First-principles data

Crystal	Symmetry	Theory	Remark	V/N [Å³ per atom]	measured
TaNbN	P4/nmm	PBE	-	13.2	-
Ti₂Si₂N₄SO	Cm	PBE	-	13.5	-
6H-cadmium(II) iodide	P-3m1	LDA	-	32.8	CdI2 (P3m1): volume 35.45 Å³/atom (diffraction)
cesium fluorosilicate	Fm-3m	PET-OMAD-S (machine-learned potential)	-	19.2	volume 19.52 Å³/atom (diffraction)
Pt₄SiGe	I4₁/amd	PET-OMat-S (machine-learned potential)	-	16.4	-
Sn₃Ge₃P₇N	P-6	PBEsol	-	25.0	-
CsGaS₂-mC16	-	PBE	-	33.1	volume 30.83 Å³/atom (diffraction)
HfSSe	C2/m	r2SCAN+D3(BJ)	-	23.7	-
H2CdO2	P-3m1	PBEsol+D3(BJ)	-	9.2	H2CdO2 (Cm): volume 9.85 Å³/atom (diffraction)
SrIrO₃	Cmcm	LAK	doubtful	12.8	-
Hf₄Zr₂TiIrSi₈	Pm	PBEsol	-	16.1	-
tetragonal SiS2	I-42d	PBEsol	-	21.5	volume 21.34 Å³/atom (diffraction)